We ran r2SCAN+U on NiPt₃O₆ (space group Pbam, no. 55) and found that its bulk modulus B0 is 223 GPa. We ran r2SCAN, of the electrons alone, at long wavelengths on SrB₂O₄ (strontium metaborate) (space group Pbcn, no. 60) and found that its double refraction is 0.134 and its refractive index is 1.625. Experiment gives it a refractive index of 1.66 (powder, at 589 nm, greatest principal value, grain immersion). We ran HSE06 on MgAl₂SiP₄ (space group I4̄2m, no. 121) and found that its calculated direct band gap is 2.17 eV. We ran r2SCAN+rVV10 on BiTiSe₂ (space group R3̄m, no. 166) and found that its bulk modulus B0 is 65 GPa. We ran Ziman's formula (on r2SCAN's electron-phonon coupling, with PBEsol's spin-orbit correction) on CsTi₄Ge₄Te₄ (space group Cmmm, no. 65) (spin-orbit: if heavy) and found that its temperature coefficient of the phonon-limited resistivity at room temperature (r2SCAN, with any spin-orbit correction) is 0.378 % per K. When AlVWO₆ (space group Pbcn, no. 60) is calculated with r2SCAN+U, the bulk modulus B0 is 228 GPa. When NaAlTe₂ (space group I4/mcm, no. 140) is calculated with DD-RSH-CAM with spin-orbit coupling, the calculated DD-RSH-CAM minimum direct gap minus fundamental gap is 0.10 eV. When the (11-20) surface of SeO2 (space group P63/m) is calculated with r2SCAN+rVV10, the E_vac − E_VBM is 7.73 eV. We ran a photodiode's simulation (drift-diffusion, with HSE06's gap and AMSET on r2SCAN's bands) on KGeAs (space group P6₃mc, no. 186) (wavelength: 630, thickness: 600, diameter: 10, bias: 0.5, gap: HSE06, bands: semilocal) and found that its PD bandwidth is 48.62 GHz, its quantum efficiency η at λ = 630 nm is 97 %, its efficiency-bandwidth product is 47.12 GHz and its saturation current density J_sat is 5220.3 A/cm². When Be₃WN₄ (space group P4̄3m, no. 215) is calculated with r2SCAN, the bulk modulus B0 is 198 GPa. We ran r2SCAN on Ag₂ZnGeTe₄ (space group I4̄, no. 82) and found that its volume per atom is 30.5 A^3/atom. When Ba₉Cd₄Sb₈Te (space group Pbam, no. 55) is calculated with HSE06, the calculated Eg is 0.50 eV.